Simulation summary

HSE06@PBE gives Ba₂Hf₂N₃F₃ in P4̄m2 a theoretical direct gap Eg,dir of 3.565 eV. PBEsol predicts that defect chalcopyrite HgGa2S4 in I-4 has a theoretical direct gap Eg,dir of 1.605 eV. In experiments on it, the smallest direct gap is 2.84 eV (thiogallate, 300 K, optical). TPSS predicts that In₃TeSeS in Cm (P = 1.5 GPa) has a theoretical direct gap Eg,dir of 0.523 eV. HSE06+D3(BJ) predicts that trigonal Te (ε_biax = +1.5% in the (101̄0) plane, all other strains zero) has a theoretical direct gap Eg,dir of 0.604 eV. Measurements on unstrained Te (P3121) find a band gap of 0.34 eV (300 K). PBE+D4 predicts that 3C-SiC ((110) in-plane biaxial strain of +1.5%) has a theoretical direct gap Eg,dir of 4.395 eV. In the lab, unstrained SiC (3C, F-43m) shows a smallest direct gap of 6.0 eV (298 K). optB88-vdW predicts that Mo2S3Se in Pmn21 (+3% biaxial strain in the (010) plane, other dimensions held) has a theoretical direct gap Eg,dir of 0.926 eV. r2SCAN+D3(BJ) predicts that SrMgF₄ in P4/mmm has a theoretical direct gap Eg,dir of 6.539 eV. MS2 gives Ga₂AlAsSb₂ in Imm2 ((001) in-plane biaxial strain of -1%) a theoretical direct gap Eg,dir of 0.547 eV. GW (G0W0 from PBE) predicts that HfGeO₄ in Cmmm has a theoretical direct gap Eg,dir of 3.289 eV. PBE0@PBE predicts that MgPbO₃ in R3c has a theoretical direct gap Eg,dir of 2.456 eV. HSE06@PBE predicts that TaNbO₅ in P2/m has a theoretical direct gap Eg,dir of 4.527 eV. PBE0 gives perovskite-type RbNbO₃ in Amm2 a theoretical direct gap Eg,dir of 5.106 eV. GW (G0W0 from PBE) gives beta-CsCl a theoretical direct gap Eg,dir of 7.654 eV. Measurements on CsCl (CsCl type, Pm-3m) find a band gap of 8.3 eV (mostly low-temperature values). TASK predicts that In₂AlP₃ in P3m1 has a theoretical direct gap Eg,dir of 2.522 eV. LDA predicts that ordered Ge₀.₂₅Si₀.₇₅O₂ in P2/m has a theoretical direct gap Eg,dir of 3.244 eV. PBE gives Pb2P2O7 in P21/c (+1.5% biaxial strain in the (001) plane) a theoretical direct gap Eg,dir of 3.958 eV. PBE+D3(BJ) predicts that ordered In₀.₇₅Ga₀.₂₅Te₀.₅Se₀.₅ in P3m1 (uniaxial [11̄00] strain of -1%) has a theoretical direct gap Eg,dir of 0.301 eV. PBE+D3(BJ) predicts that VOF₃ in P2₁/c ((010) in-plane biaxial strain of -0.75%) has a theoretical direct gap Eg,dir of 3.346 eV. PBE0@PBE predicts that ordered W₀.₅Mo₀.₅Se₀.₅Te₁.₅ in P3m1 ((0001) in-plane biaxial strain of +1.2%) has a theoretical direct gap Eg,dir of 1.788 eV. LDA gives a 2D slab of InGaSe₃ (uniaxial strain εyy = -2%, y in-plane and ⊥ shortest lattice vector) a theoretical direct gap Eg,dir of 0.290 eV. r2SCAN predicts that Ga₄SiO₈ in C2/m (P = 1.5 GPa) has a theoretical direct gap Eg,dir of 3.394 eV. PBE0@PBE gives ordered WSe₀.₂₅S₁.₇₅ in Cm ((100) in-plane biaxial strain of -3%) a theoretical direct gap Eg,dir of 2.519 eV. GW (G0W0 from PBEsol) gives rutile TiO2 in P42/mnm a theoretical direct gap Eg,dir of 3.265 eV. Measurements on it find a smallest direct gap of 3.2 eV (rutile). HSE03 predicts that ScInN2 in R-3m has a theoretical direct gap Eg,dir of 3.539 eV. r2SCAN gives a 2D slab of WAsBr (+2% in-plane biaxial strain) a theoretical direct gap Eg,dir of 0.913 eV. HSE06@PBE gives PbCdS₂ in R3m a theoretical direct gap Eg,dir of 2.447 eV. PBE0@PBE gives ordered Mg₀.₅Cd₀.₅Se in P3m1 a theoretical direct gap Eg,dir of 2.811 eV. HSE06@PBE gives β-Li₃N ((101̄0) in-plane biaxial strain of +1.5%) a theoretical direct gap Eg,dir of 3.353 eV. HSE06 predicts that rock-salt PbSe in Fm3̄m has a theoretical direct gap Eg,dir of 0.677 eV. Measurements on it find a smallest direct gap of 0.29 eV (rocksalt, 300 K, direct). PBE gives Ga₄ScAlN₆ in Cm (uniaxial [001] strain of -1.2%) a theoretical direct gap Eg,dir of 2.273 eV. WC gives β-Si3N4 in P63/m (+1.2% biaxial strain in the (0001) plane) a theoretical direct gap Eg,dir of 4.509 eV. Experimentally, unstrained Si3N4 (cubic spinel, Fd-3m) has a band gap of 4.8 eV (powder, soft X-ray absorption and emission spectroscopy). HSE06@PBE gives hexagonal GeSb4Te7 in P-3m1 (+1.5% biaxial strain in the (0001) plane) (remark: doubtful: the step to a band edge, which was taken from another method's bands, may not hold here) a theoretical direct gap Eg,dir of 0.194 eV.